First-principles data

| formula | expt. | functional | shear modulus (Hill average) [GPa] | Young's modulus (Hill average) [GPa] | elastic constant C11 [GPa] | elastic constant C12 [GPa] | elastic constant C44 [GPa] | Poisson's ratio (Hill average) |
|---|---|---|---|---|---|---|---|---|
| pyrite-type SnO2 | SnO2 (P42/mnm): shear modulus = 101.8 GPa (single crystal, average of measured elastic constants), Young's modulus = 233 GPa, Poisson's ratio = 0.29 (single crystal, Voigt-Reuss-Hill average of ultrasonic elastic constants) | r2SCAN+rVV10 | 120.4 | 308.9 | 390.9 | 159.9 | 123.8 | 0.283 |